Calculated properties

Q: What does DFT-PBEsol give for rhombohedral NaCeZr2N4 [R-3m, #166]?
A: The formation energy from the elements is -1.45 eV per atom.

Task: estimate the r²SCAN+rVV10 result for LiZnP [F-43m].
Answer: modulus of rigidity (G) 58 GPa and Young's modulus 138 GPa

Task: estimate the DFT-HSE06 result for SnSe2 [Pca21].
Answer: calculated band gap 2.05 eV
In the lab, SnSe2 (P-3m1) shows a band gap of 1.03 eV (n-type).

Task: estimate the DFT-HSE06 result for hexagonal Zn2Ti3O8 [P6_3mc, #186].
Answer: atomic volume 10.9 Å³ per atom

Q: What does DFT-r2SCAN give for tetragonal Cr11Fe2Al [P4/mmm, #123]?
A: The mass density is 6.59 g cm⁻³, the formation energy ΔE_cp relative to the most competing phases is 94 meV/atom, the atomization energy per atom is 3.62 eV per atom and the density of states at the Fermi level is 0.39 per eV per atom.

Q: What does r²SCAN+rVV10 give for Ba2Pt [P-3m1]?
A: The mass density is 5.83 g cm⁻³, the formation energy ΔE_cp relative to the most competing phases is -18 meV/atom, the atomization energy per atom is 4.19 eV per atom and the density of states at the Fermi level is 0.44 per eV per atom.

Q: What does DFT (LDA) give for W5Si3 [P4/nmm]?
A: The modulus of rigidity (G) is 174 GPa and the Young's modulus is 433 GPa.

Task: estimate the DFT-PBEsol result for tetragonal Ag2HgSnTe4 [P-42m, #111].
Answer: magnetic moment 0.00 μB/atom

Q: What does DFT-r2SCAN give for Cu2TiO3 [C2/m]?
A: The magnetic moment is 0.00 μB/atom.

Q: What does DFT-r2SCAN give for Zr8Ge8Sb3AsTe4 [Pm]?
A: The magnetic moment is 0.00 μB/atom.

Task: estimate the DFT-HSE06 result for triclinic Mg7GeMo16O56 [P1, #1].
Answer: formation energy from the elements -2.10 eV per atom

Task: estimate the r²SCAN+rVV10 result for MgSe [Cmcm].
Answer: mass density 3.89 g cm⁻³, formation energy ΔE_cp relative to the most competing phases 60 meV/atom and atomization energy per atom 3.67 eV per atom
Experiment gives MgSe (phase not stated) a density of 4.268 g/cm³ and a cohesive energy of 662 kJ/mol (heats of formation).

Q: What does r²SCAN+U give for a (0001)-oriented rhombohedral Cr3MoO6 surface [R3, #146]?
A: The specific surface energy is 1.68 J/m^2.

Task: estimate the DFT-r2SCAN result for tetragonal Mo13Sb2 [I4/mmm, #139].
Answer: mass density 9.63 g cm⁻³, formation energy ΔE_cp relative to the most competing phases 32 meV/atom, atomization energy per atom 5.19 eV per atom and density of states at the Fermi level 0.63 per eV per atom

Q: What does DFT-r2SCAN give for a (112)-oriented tetragonal ZrBi2 surface [I4/mcm, #140]?
A: The WF is 4.24 eV.

Task: estimate the DFT-r2SCAN result for hexagonal Mg4Zn3O7 [P6_3, #173].
Answer: bulk modulus B_0 135 GPa

Task: estimate the r²SCAN0 result for triclinic BaZn7Pd8F48 [P-1, #2].
Answer: formation energy from the elements -2.02 eV per atom

Task: estimate the DFT-PBEsol result for cubic YPtSn [F-43m, #216].
Answer: formation energy from the elements -1.04 eV per atom

Task: estimate the DFT-r2SCAN result for the (2-1-13) surface of Mo3S3Br [R-3].
Answer: WF 5.03 eV

Q: What does DFT-r2SCAN give for hexagonal argentous fluoride [P6_3/mmc, #194]?
A: The formation energy from the elements is -1.17 eV per atom.
In the lab, AgF (Fm-3m) shows a formation enthalpy of -205 kJ/mol (at 298 K, from a thermochemical table).

Task: estimate the DFT-r2SCAN result for cubic Ba4Sc3TcO12 [Im-3m, #229].
Answer: atomic volume 14.0 Å³ per atom

Q: What does DFT-r2SCAN give for cubic scandium tungstate [Ia-3d, #230]?
A: The mass density is 4.83 g cm⁻³ and the atomization energy per atom is 6.62 eV per atom.
When Sc2W3O12 (Pbcn) is measured, the density is 4440 kg/m³.

Q: What does DFT-r2SCAN give for tetragonal Cs3W2Si2N8 [P-4m2, #115]?
A: The bulk modulus B_0 is 132 GPa.

Task: estimate the DD-r²SCANH with spin-orbit coupling result for rhombohedral HgCd2O3 [R-3m, #166].
Answer: calculated band gap 1.77 eV

Task: estimate the r²SCAN+rVV10 result for the (110) surface of AcCu3 [Immm].
Answer: specific surface energy 1.15 J/m^2

Q: What does DFT-r2SCAN give for a (101)-oriented monoclinic Ra2P2S6 surface [P2_1/c, #14]?
A: The specific surface energy is 0.27 J/m^2.

Task: estimate the DFT-r2SCAN result for TaW2Ga2B4 [Immm].
Answer: formation energy from the elements -0.34 eV per atom

Q: What does DFT-r2SCAN give for a neutral Y vacancy in YRh3Be [Pm-3m] (Y-rich)?
A: The formation energy E_f is 2.37 eV.

Task: estimate the r²SCAN+rVV10 result for orthorhombic AgHgTeI [P2_12_12_1, #19].
Answer: mass density 7.01 g cm⁻³, formation energy ΔE_cp relative to the most competing phases 20 meV/atom and atomization energy per atom 2.18 eV per atom

Task: estimate the DFT-r2SCAN result for CsGe [P-43n].
Answer: atomic volume 40.8 Å³ per atom
When it is measured, the volume is 39.77 Å³/atom (296 K, diffraction).

Q: What does r²SCAN+rVV10 give for monoclinic Mg2Cd2TeSe3 [C2, #5]?
A: The magnetic moment is 0.00 μB/atom.

Task: estimate the DFT-r2SCAN result for Ba4Ge3O10 [C2].
Answer: atomic volume 16.8 Å³ per atom